compound	space group	system	experimental value	method	remark	volume [Å³/atom]
WO₃	#129	-	volume = 13.83 Å³/atom (diffraction)	GGA-PBEsol	-	13.9
cubic AlSb	-	-	volume = 28.86 Å³/atom (diffraction)	RPBE+D4	-	28.7
CeC₃O₆H₃	#160	-2% biaxial strain in the (0001) plane	unstrained CeC3O6H3 (R3m): volume = 10.49 Å³/atom (296 K, diffraction)	MACE-MPA-0 (machine-learned potential)	-	10.3
ErZrFe₂Zn	#136	-	-	GGA-PBE	-	17.6
BaSrZrTiO₆	#131	-	-	GGA-PBEsol	-	13.2
Co₂HfSi₂	#139	-1.5% biaxial strain in the (001) plane	-	GGA-PBE	-	13.2
mu-Nb₇Co₆	-	+4.5% biaxial strain in the (0001) plane	-	GGA-PBE	-	15.1
GaVCGe	P3m1	at 1.5 GPa	-	GGA-PBEsol	doubtful	15.3